Calculated properties

Crystal & Space group & Case & Theory & Remark & Result & lab value \\
\hline
BaMn2Si2O7 (0 0 1) & #15 & terminated by MnO over O, from the bulk band edges & DFT-HSE06 & - & ionization potential 5.50 eV & - \\
YMo2SbO9 & #15 & - & DFT-r2SCAN & - & theoretical least direct gap with spin-orbit coupling 3.49 eV & - \\
chalcopyrite Ga0.5Al0.5P (0 0 1) & - & terminated by half a plane of P over GaAl, from the bulk band edges & DFT-r2SCAN & - & ionization potential 5.88 eV & - \\
RbEr2Cu3S5 & Cmcm & (001) surface, ending in half a plane of RbCuS over S, from the bulk band edges & DFT-r2SCAN & 4f levels left out & electron affinity 2.17 eV & - \\
titanium pyroarsenate & #15 & H in an interstitial position, optimal growth conditions for forming the defect & r2SCAN with HSE06 band edges & - & formation energy with Fermi level in mid gap -0.24 eV & - \\
Sr3AuSn3 (0 0 1) & #12 & terminated by SrAu over Sn and, on the other side, terminated by SrSn over SrSn, SrSn and SrSn & DFT-r2SCAN & - & mean surface energy 0.57 J/m²; mean tensile surface stress averaged over directions 0.6 N/m & - \\
Sc3IrO (1 0 0) & #63 & terminated by Sc3IrO over Sc3IrO & DFT-r2SCAN & - & tensile surface stress averaged over directions 1.9 N/m & - \\
ditellurium pentoxide & #4 & Te-site vacancy & DD-RSH-CAM & further charges may be stable & transition level above valence band (-1/-2) 3.24 eV; transition level below conduction band (-1/-2) 1.03 eV & - \\
potassium uranate & #139 & U self-interstitial & r2SCAN with HSE06 band edges & further charges may be stable & unpaired electrons (charge +6) 0.00; unpaired electrons (charge +5) 1; unpaired electrons (charge +4) 2; unpaired electrons (charge +3) 3; unpaired electrons (charge +2) 2; unpaired electrons (charge 0) 6 & - \\
Ce2CrN3 & #71 & - & DFT-r2SCAN & - & net moment 0.00 μB per atom & - \\
β-gallium(III) oxide & - & O-site vacancy paired with Ga-site Be & DFT-HSE06 & shallow levels aren't counted & highest stable charge 1 e; lowest stable charge -1 e & - \\
FeMo3S4 & P-1 & (010) surface, ending in FeS over S & DFT-r2SCAN & - & tensile surface stress averaged over directions -0.1 N/m & - \\
LaMg4Pd & Pmma & (101) surface, ending in half a plane of Mg over La & DFT-r2SCAN & - & surface energy 0.91 J/m² & - \\
Ga4SnO7 & #31 & antisite Ga on the Sn sublattice & r2SCAN with HSE06 band edges & - & emission width at 300 K (hole capture at charge -1) 0.67 eV & - \\
Cs2SnI6 & Fm-3m & (331) surface, ending in CsI3 over Sn, from the bulk band edges & DFT-HSE06 & - & ionization potential 6.06 eV & Cs2SnI6 (Fm-3m): ionisation energy 5.94 eV (powder, 300 K, UPS) \\
Mg8B5N10I & #74 & Mg-site Li, 8i position, fractional coordinates 0.2, 0.25, 0.03 & r2SCAN with HSE06 band edges & further charges may be stable & transition level above valence band (0/-1) 1.14 eV; transition level below conduction band (0/-1) 2.79 eV & - \\
CoP3 & Im-3 & C on P's site, in the growth that favours it most & r2SCAN with HSE06 band edges & - & formation energy with Fermi level in mid gap 2.34 eV & - \\
wollastonite (CaSiO3) & P-1 & (010) surface, ending in Si over CaO & DFT-r2SCAN & - & surface energy 1.32 J/m² & - \\
rutile stannic oxide & #136 & Sn-site Pb, optimal growth conditions for forming the defect & r2SCAN with HSE06 band edges & - & formation energy with Fermi level in mid gap 1.01 eV & - \\
Sr3Sc2O6 & I4/mmm & (001) surface, ending in O over Sr & DFT-r2SCAN & - & outer atoms move out from slab middle (O) -0.03 Å & - \\
Mg2Ga2SeS4 & #164 & H in an interstitial position, optimal growth conditions for forming the defect & r2SCAN+rVV10 with HSE06 band edges & - & formation energy with Fermi level in mid gap 1.44 eV & - \\
Y2MgSe4 & Fd-3m & Li on Mg's site, in the growth that favours it most & r2SCAN+rVV10 with HSE06 band edges & further charges may be stable & formation energy with Fermi level in mid gap 0.40 eV & - \\
Ba(OH)2·H2O (1 2 0) & #26 & terminated by H over half a plane of O2H2, half a plane of O2H2, O, Ba, H and H, from the bulk band edges & DFT-HSE06 & - & ionization potential 6.47 eV & - \\
α-quartz silicon dioxide & #154 & Si-site Mg paired with Si-site Mg & DFT-r2SCAN & Mg_Si–Mg_Si can rearrange into a lower defect & transition level above valence band (0/-1) 2.06 eV; transition level above valence band (-1/-2) 3.31 eV & - \\